Calculations on cadmium fluoride (space group P4_2/mnm, tetragonal) with r2SCAN yield a volume per atom of 15.3 Å³/atom. Experiment gives CdF2 (Fm-3m) a volume of 13.03 Å³/atom (diffraction). Calculations on scheelite zirconium germanate with r²SCAN, at 300 K with vibrations yield a mean atomic volume at T = 300 K (r²SCAN, lattice vibrations included) of 10.57 Å³/atom. Experiment gives it a volume of 10.41 Å³/atom (diffraction). With r2SCAN, we obtain for Co20Al3B6 (space group Fm-3m, cubic) a bulk modulus of 219 GPa. With r2SCAN, we obtain for Al2(PO4)(OH)3 (space group C2/m) a net magnetization of 0.00 μB/atom.